{"compound": "La2ScAlO6", "space_group": "R-3", "system": "+1% biaxial strain in the (0001) plane", "method": "PBEsol", "strain normal to the (0001) plane [%]": -0.662}
{"compound": "ordered Ge0.25Si0.75", "space_group": "Cmcm, orthorhombic", "method": "PET-OMat-S (machine-learned potential)", "volume [Å³ per atom]": 21}
{"compound": "CsVBr3", "space_group": "P63/mmc", "system": "+4.5% biaxial strain in the (10-10) plane, other dimensions held", "method": "HSE06+D3(BJ)", "remark": "not the ground state", "net moment [μB per atom]": 0.6}
{"compound": "SrInSn intermetallic", "space_group": "P63/mmc, hexagonal", "method": "MACE-MPA-0 (machine-learned potential)", "remark": "without LO-TO splitting", "top optical phonon [cm⁻¹]": 153}
{"compound": "MnBi2P2I2", "space_group": "R-3m", "system": "-0.5% biaxial strain in the (0001) plane", "method": "LDA", "largest spin moment on one atom [μB]": 3.967, "energy relative to the unstrained cell [meV/atom]": 0.369, "mean in-plane stress, positive in tension [GPa]": -0.443}
{"compound": "niobium tungsten oxide Nb3WO8", "space_group": "Cmmm, orthorhombic", "system": "biaxially strained by +2% in the (010) plane", "method": "PET-OMat-S (machine-learned potential)", "energy relative to the unstrained cell [meV/atom]": 13.66, "mean in-plane stress, positive in tension [GPa]": 8.070}
{"compound": "palladium monosilicide", "space_group": "F-43m, cubic", "system": "at 12 GPa", "experiment": "PdSi (Pnma) at ambient pressure: volume 14.65 Å³/atom (diffraction)", "method": "r2SCAN", "volume [Å³ per atom]": 18}
{"compound": "germanium diiodide", "system": "two-dimensional structure", "method": "PBEsol", "electron affinity [eV]": 3.7}